{"compound": "In3CuAu12", "space_group": "No. 38", "system": "V_Au⁰ (site 5 of 7), 32-atom cell", "method": "DFT-PBEsol", "near-Fermi-level density of states (DOS, window half-width ≈ 0.4 eV) [states/eV per atom]": 0.326}
{"compound": "NiWSi", "space_group": "No. 62", "method": "r2SCAN+rVV10", "calculated bandgap [eV]": 0.00}
{"compound": "ordered In0.5Ga0.5Ag3", "space_group": "No. 123", "method": "MS-PBEl", "remark": "doubtful", "refractive index n (λ = 589 nm)": 0.717, "k (193 nm)": 1.522}
{"compound": "MoTi2HfN4", "space_group": "No. 164", "system": "(11-20)-oriented surface, 7.3 Å film", "method": "r2SCAN+SOC", "remark": "doubtful: it includes the strain energy of another functional's geometry", "surface energy γ [J m⁻²]": 2.32}
{"compound": "Ru3Ir8", "space_group": "C2/m", "method": "DFT-HSE06", "remark": "doubtful: it includes the strain energy of another functional's geometry", "E_f [eV/atom]": -0.03}
{"compound": "Ag2Mn2AsS6", "space_group": "No. 12", "system": "(110)-oriented surface, 15.2 Å film", "method": "DFT-PBEsol", "remark": "not the ground state", "net spin moment [μB per atom]": 0.48}
{"compound": "Sb4STe5", "space_group": "C2/m", "method": "PET-MAD-S 1.6+D3(BJ) (machine-learned potential)", "softest optical mode frequency at q = 0 (negative if unstable) [cm-1]": -42.08}
{"compound": "Fe2SN3", "space_group": "Pm", "method": "DFT-PBEsol", "remark": "doubtful: the cell and its end members may not have kept one structure", "mixing energy relative to FeN2 and FeS2 in the Pnnm structure [meV per atom]": 190.9}
{"compound": "PtRu", "space_group": "No. 123", "method": "DFT-PBEsol", "E_f [eV/atom]": 0.07}
{"compound": "Ti4NiAl7", "space_group": "Immm", "system": "neutral B interstitial, 36-atom cell, from the pure elements", "method": "PET-MAD-S 1.6 (machine-learned potential)", "E_f [eV]": 0.51}
{"compound": "beta-lutetium disilicate", "system": "Ag_Lu, 1 in 6", "method": "DFT-HSE06", "calculated width of the largest electronic gap close to EF [eV]": 4.142, "calculated E_gap (HOMO-LUMO) [eV]": 2.075, "net magnetic moment of the simulation cell (spin only) [μ_B]": 2, "highest spin moment of any atom [μ_B]": 0.871, "observed": "undoped Lu2Si2O7 (C2/m): optical gap = 7.15 eV (10 K, exciton peak in synchrotron VUV luminescence excitation)"}
{"compound": "chromous bromide", "space_group": "No. 136", "system": "(001)-oriented surface, 5.6 Å film", "method": "HISS", "calculated bandgap [eV]": 2.55}
{"compound": "PbBa2F6", "space_group": "No. 71", "method": "DFT-PBEsol", "average electron effective mass [m_0]": 0.94}
{"compound": "In2Ga4Te3S3", "space_group": "Cm", "method": "HSE06+D3(BJ)", "calculated Eg^dir [eV]": 1.887, "mh* (harmonic average over directions) [m_0]": 0.672}
{"compound": "W4ZnMg3N8", "space_group": "No. 12", "method": "N12", "remark": "doubtful: it includes the strain energy of another functional's geometry", "mixing energy relative to MgWN2 and ZnWN2 in the P63/mmc structure [meV per atom]": -0.773}
{"compound": "HfSc2Ru2Ga", "space_group": "I4/mmm", "method": "DFT-PBEsol", "E_f [eV/atom]": -0.64}
{"compound": "InLaO", "space_group": "No. 129", "method": "DFT-PBEsol", "E_f [eV/atom]": -2.12}
{"compound": "hexalithium uranate", "space_group": "No. 166", "system": "(10-11)-oriented surface, 15.5 Å film", "method": "TASK", "calculated bandgap [eV]": 2.66}
{"compound": "Sc2Pt7RhIn6", "space_group": "Pm", "method": "DFT-r2SCAN", "remark": "doubtful: the cell and its end members may not have kept one structure", "mixing energy relative to ScRh4In3 and ScPt4In3 in the R-3m structure [meV per atom]": 5.739}
{"compound": "Mg3Cu2Zn2P4", "space_group": "P-3m1", "system": "neutral Zn vacancy, 33-atom cell", "method": "DFT-HSE06", "near-Fermi-level density of states (DOS, window half-width ≈ 0.4 eV) [states/eV per atom]": 0.159}
{"compound": "monoclinic zirconium(IV) molybdate", "space_group": "No. 15", "method": "DFT-PBEsol", "atomic volume [Å^3/atom]": 12.9, "observed": "volume = 13.00 Å³/atom (diffraction)"}
{"compound": "chalcopyrite ZnGeSb2", "space_group": "I-42d", "method": "PET-OMat-S (machine-learned potential)", "Hill shear modulus [GPa]": 20.87, "VRH-averaged elastic modulus E [GPa]": 53.89, "c11 [GPa]": 59.25, "c12 [GPa]": 34.04, "c13 [GPa]": 34.30, "c33 [GPa]": 63.26}
{"compound": "La2InGa", "space_group": "Fm-3m", "system": "(110) surface, 8.1 Å film", "method": "rev-vdW-DF2", "remark": "doubtful: it includes the strain energy of another functional's geometry", "surface energy γ [J m⁻²]": 0.98}
{"compound": "Cr2LaP2", "space_group": "No. 139", "system": "(101)-oriented surface, 10.7 Å film", "method": "DFT-PBEsol", "remark": "doubtful", "surface energy γ [J m⁻²]": 1.65}